Computed values

Compound; Symmetry; Case; Theory; Volume per atom [A^3/atom]; measured
ordered Sn0.1Si0.4Ge0.5; I-4; -0.8% uniaxial strain parallel to [001]; PET-OMat-S (machine-learned potential); 23.2; -
TeI2; P42/mnm; -; r2SCAN+D3(BJ); 49.2; -
SnSeTe; P3m1; -; optB88-vdW; 29.6; -
ordered In0.5Ga0.5N; R3m; +0.5% uniaxial strain parallel to [0001]; PET-OMat-S (machine-learned potential); 13.9; -
HfTi2TaN4; P3m1; -; PBE; 10.4; -
Na2LiAg2F5; Imm2; -; PBEsol; 12.7; -
Ba2SrHf3O9; Cmmm; -; r2SCAN; 14.4; -
ordered Ba0.5Sr0.5ZrO3; Fm-3m; (001) biaxial strain, ε = -2.4%; rigid-ion Morse (force field); 14.0; -
TlI; P63/mmc; -; LDA; 48.7; TlI (Pm-3m): volume 36.99 Å³/atom (diffraction)
AlBN2; Pmm2; -; r2SCAN+rVV10; 10.7; -
CoAuAg6In4; Cm; -; PET-OMat-S (machine-learned potential); 18.8; -
Zr4CBi4; I4/mmm; -; PET-OMAD-S (machine-learned potential); 31.5; -
Tm3CoAl5; R-3; -; PBE; 19.3; -
PdNiGeSi; Pmn2_1; (100) biaxial strain, ε = +0.5%; revPBE; 14.7; -
ordered Ge0.5Si0.5C; R3m; under an applied pressure of 1.5 GPa; PET-OMAD-S+D3(BJ) (machine-learned potential); 11.4; -
K3S2O; P3; (0001) biaxial strain, ε = -0.8%; PBE; 26.9; -
HfSi6C7; R3m; -; PBE; 11.2; -
Ag2H2OS; Pm; -; PBE; 15.5; -
CdZn5OTe5; P3m1; -; r2SCAN+D3(BJ); 26.3; -
Bi2MnFeO6; R3; (0001) biaxial strain, ε = -1.5%; PBEsol; 11.6; -
karrooite (MgTi2O5); Cmcm; under an applied pressure of 5 GPa; rigid-ion Morse (force field); 11.3; MgTi2O5 (Cmcm) at ambient pressure: volume 11.37 Å³/atom (diffraction)
rhombohedral KNbO3; R3m; -; SCAN; 13.0; KNbO3 (P4mm): volume 12.98 Å³/atom (diffraction)
Ba2TiPbO6; P4/mmm; under an applied pressure of 8 GPa; PBEsol; 13.5; -
Ru5Pt; Pmmn; (001) biaxial strain, ε = +1.5%; MACE-MPA-0 (machine-learned potential); 14.4; -